rutile tin(IV) oxide (P42/mnm), uniaxial [001] strain of -3% / PBEsol / volume 12.1 Å³ per atom [experimental value: unstrained SnO2 (P42/mnm): volume = 11.91 Å³/atom (diffraction)]